Simulation summary

formula, space group, case, method, remark, result, observed
Cd₂HgS₂Se, Imm2, -, SevenNet-0+D3(BJ) (machine-learned potential), -, lowest Γ-point phonon frequency excluding acoustic modes (imaginary reported as negative) 21.73 cm-1, -
Ni₂Mn, P-3m1, -, PET-OMat-S (machine-learned potential), -, elastic constant C44 81.00 GPa; Poisson's ratio ν_H in the Hill approximation 0.283; longitudinal sound velocity v_l (polycrystalline) 5.807 km s⁻¹; polycrystalline transverse sound velocity 3.196 km s⁻¹; elastic Debye temperature θ_D 480.5 K, -
Al₅CuPt₂, Pm, "+3% biaxial strain in the (010) plane, other dimensions held", PBEsol, -, DOS near E_F (about ±0.2 eV) 0.307 states/eV per atom; strain energy 22.96 meV/atom; direction-averaged in-plane stress σ_ip (positive for tension) 7.861 GPa, -
Ga₆InP₂Sb₅, R3m, -, SevenNet-l3i5 (machine-learned potential), -, polycrystalline shear modulus in the Voigt-Reuss-Hill approximation 19.68 GPa; Hill-averaged Young's modulus 51.18 GPa; elastic constant C11 70.16 GPa; elastic constant C12 29.45 GPa; elastic constant C13 26.19 GPa; elastic constant C33 81.28 GPa, -
rock-salt ZrC, Fm-3m, -, PBE, -, formation enthalpy -0.93 eV atom⁻¹, formation enthalpy -197 kJ/mol (cubic)
zinc-blende MgSe, F-43m, -, HSE06@PBE, -, "theoretical direct gap E_g,dir 3.421 eV", "band gap 4.05 eV (zinc blende, 300 K)"
NbBiC₂, R3m, -, PBE+D3(BJ), doubtful: the cell is unstable against strain in DFT, elastic constant C11 193.5 GPa; elastic constant C12 84.00 GPa; elastic constant C13 20.07 GPa; elastic constant C33 54.88 GPa; elastic constant C44 -16.24 GPa, -
InY₂N₃, Immm, -, PBEsol, -, elastic Debye temperature θ_D 528.5 K, -
MnPdCo₂, P2₁/m, -, PBEsol, -, mean atomic volume 11.5 Å^3/atom, -
HfSeS, P-3m1, "+3% biaxial strain in the (0001) plane, other dimensions held", PBEsol0, -, theoretical band gap 1.91 eV, -
VHfO₄, Pmn2₁, -, CHGNet 0.3.0 (machine-learned potential), without LO-TO splitting, highest-frequency Γ mode without LO–TO splitting 588 cm-1, -
SnSi7C4Ge4, P3m1, at 20 GPa, PBEsol, -, theoretical band gap 0.00 eV, -
Hf₂PbBaO₆, P4/mmm, -, PBEsol, -, lattice parameter a 4.135 Å; c 8.265 Å; ρ_calc 9.372 g/cm^3; average nearest-neighbour interatomic distance 2.233 Å, -
ordered Zr₀.₂₅Ti₀.₇₅O₂, P-4m2, +1.5% uniaxial strain along [110], GW (G0W0 from PBE), -, theoretical band gap 3.60 eV, -
PtTiS₄, P2/m, -, PBE+D3(BJ), -, ρ_calc 5.654 g/cm^3; average nearest-neighbour interatomic distance 2.406 Å; lattice parameter a 5.440 Å; unit-cell parameter b 3.480 Å; c 5.762 Å; β (conventional cell) 91.83 °, -
cubic RuCaO₃, -, -, PBE, -, formation enthalpy -1.70 eV atom⁻¹, -
B27 TiSi, -, at 7.5 GPa, PBEsol, -, longest Si–neighbour distance in the first coordination sphere 2.699 Å; relative volume variation -4.328 %, -
ordered Mg₀.₂₅Zn₀.₇₅O, P3m1, -1.6% biaxial strain in the (0001) plane, GW (G0W0 from PBEsol), -, theoretical band gap 2.50 eV, "Mg0.25Zn0.75O (alloy, P63mc): band gap 3.83 eV (film, optical absorption)"
Sn2STe, P4/mmm, at 2 GPa, RPBE, without LO-TO splitting, highest-frequency Γ mode without LO–TO splitting 104 cm-1, -
CO2, Ima2, -2% biaxial strain in the (010) plane, PBE+D3(BJ), -, theoretical band gap 6.97 eV, -
antifluorite Rb₂S, -, at 1 GPa, r2SCAN, -, theoretical band gap 2.47 eV, -
ordered K₀.₅Li₀.₅TaO₃, R3, at 1.5 GPa, SevenNet-l3i5+D3(BJ) (machine-learned potential), -, mean atomic volume 12.2 Å^3/atom, -
NiCoSi₂, Pmm2, -, LDA, -, DOS near E_F (about ±0.2 eV) 0.488 states/eV per atom; mean Fermi speed 3.190 10⁵ m/s; largest local spin magnetic moment μ_spin 0.002 μB, -
TiSiO4, F-43m, -, PBEsol, -, lattice parameter a 7.929 Å; ρ_calc 1.865 g/cm^3; average nearest-neighbour interatomic distance 1.662 Å, -